{"formula": "InPdPtSc", "sg": "F-43m", "case": "Tl dopant on an In site, sublattice concentration 1/8", "xc": "r2SCAN+SOC", "DOS near E_F (about ±0.4 eV) [states/eV per atom]": 0.461}
{"formula": "Al6As5P", "sg": "R3", "xc": "PET-OMAD-S+D3(BJ) (machine-learned potential)", "Θ_D (elastic) [K]": 374.4}
{"formula": "spinel nickel cobalt sulphide", "case": "neutral vacant S site, simulation box of 28 atoms", "xc": "r²SCAN", "average outward displacement of the defect's nearest neighbors [Å]": 0.158, "maximum host-atom displacement [Å]": 0.278}
{"formula": "Ru8GeSi7", "sg": "P4/mmm", "xc": "optB88-vdW", "DOS near E_F (about ±0.4 eV) [states/eV per atom]": 0.178}
{"formula": "MnTe6Ti2", "sg": "C2/m", "case": "2D sheet, number of layers: 2", "xc": "TM", "magnetic moment [Bohr magnetons per atom]": 0.34}
{"formula": "InN2Sc", "sg": "Pmmm", "case": "neutral vacant In site (site 1 of 2), 24-atom cell, μ_i = μ_i(pure element)", "xc": "MACE-MPA-0 (machine-learned potential)", "formation energy [eV]": 2.23}
{"formula": "Hf2S10Sn2Zr", "sg": "Cm", "case": "2D sheet, number of layers: 1", "xc": "r2SCAN+D3(BJ)", "E_f [eV per atom]": -1.25}
{"formula": "In2PSb", "sg": "Ima2", "case": "(010) slab, 11.0 Å thick film", "xc": "r²SCAN", "E_vac − E_VBM [eV]": 4.83}
{"formula": "NSc2Sn2Ti2", "sg": "I4/mmm", "case": "(001) slab, 14.7 Å thick film", "xc": "r2SCAN+rVV10", "DOS near E_F (about ±0.2 eV) [states/eV per atom]": 0.710}
{"formula": "TiTe2", "sg": "P63mc", "case": "neutral H interstitial, 24-atom cell", "xc": "revTPSS", "DOS near E_F (about ±0.4 eV) [states/eV per atom]": 0.507}
{"formula": "Ba3Cl2O5Tm2", "sg": "I4/mmm", "xc": "GGA-PBEsol", "max. atomic spin moment m_s [Bohr magnetons]": 1.814}
{"formula": "M-yttrium orthotantalate", "sg": "C2/c", "experimental value": "band gap 5.0 eV (transmittance)", "xc": "HSE", "calculated widest DOS gap near the Fermi level E_F [eV]": 5.737, "calculated highest occupied to lowest unoccupied eigenvalue gap [eV]": 5.737}
{"formula": "CaBi2O6", "sg": "P-31m", "case": "Ba substituting for Ca, 1 in 6", "xc": "HSE", "calculated widest DOS gap near the Fermi level E_F [eV]": 2.792, "calculated highest occupied to lowest unoccupied eigenvalue gap [eV]": 2.792}
{"formula": "In2Ti3", "sg": "R-3m", "xc": "r²SCAN", "remark": "doubtful: it includes the strain energy of another functional's geometry", "E_f [eV per atom]": -0.20}
{"formula": "Ba3CuIn", "sg": "C2/m", "case": "neutral Ba vacancy (4-fold site), 30-atom cell, from the pure elements", "xc": "PET-OMAD-S (machine-learned potential)", "formation energy [eV]": 1.02}
{"formula": "Tl2PtCl6", "sg": "Fm-3m", "case": "Fe substituting for Pt, 1 in 4", "xc": "r²SCAN", "net spin magnetic moment per cell [Bohr magnetons]": 4, "max. atomic spin moment m_s [Bohr magnetons]": 3.548}
{"formula": "Cu4GaPt", "sg": "P-3m1", "case": "(11-20) slab, 4.1 Å thick film", "xc": "r²SCAN", "mean nearest-neighbour distance [Å]": 2.489, "z_max − z_min of the slab's atomic positions [Å]": 2.233, "minimum distance between any two atoms [Å]": 2.457}
{"formula": "TiWSi", "sg": "Pnma", "case": "(001) surface, 8.0 Å film", "xc": "HSE", "remark": "doubtful: it includes the strain energy of another functional's geometry", "surface energy σ [J m⁻²]": 2.76}
{"formula": "Mn2Fe5Co", "sg": "R3m", "case": "Ni substituting for Fe (site 5 of 5), 20% Ni", "xc": "r²SCAN", "DOS near E_F (about ±0.4 eV) [states/eV per atom]": 1.529}
{"formula": "Se4V3", "sg": "P63/m", "xc": "PBEsol+DMFT", "max. long-lived d moment (PM state) [Bohr magnetons]": 0.577, "largest instantaneous d-electron local moment [Bohr magnetons]": 1.947, "m*/m_band": 1.643}
{"formula": "Sb2SSe2", "sg": "R3m", "experimental value": "Sb2SSe2 (alloy, Pnma): band gap 1.25 eV (nanostructure, optical absorption)", "xc": "HSE03", "calculated bandgap energy [eV]": 0.70}
{"formula": "HfN2Zr", "sg": "P-6m2", "case": "(11-20) slab, 6.3 Å thick film", "xc": "r²SCAN", "mean nearest-neighbour distance [Å]": 2.123, "z_max − z_min of the slab's atomic positions [Å]": 4.740, "minimum distance between any two atoms [Å]": 2.057}
{"formula": "N4RuTiZr2", "sg": "P21/m", "xc": "HSEsol", "DOS near E_F (about ±0.4 eV) [states/eV per atom]": 0.179}
{"formula": "CoGa3Ni2", "sg": "P4/mmm", "xc": "r²SCAN", "a-axis length [Å]": 2.815, "unit cell dimension c [Å]": 8.925, "crystallographic density D_x [g/cm3]": 9.051, "mean nearest-neighbour distance [Å]": 2.480, "minimum distance between any two atoms [Å]": 2.473}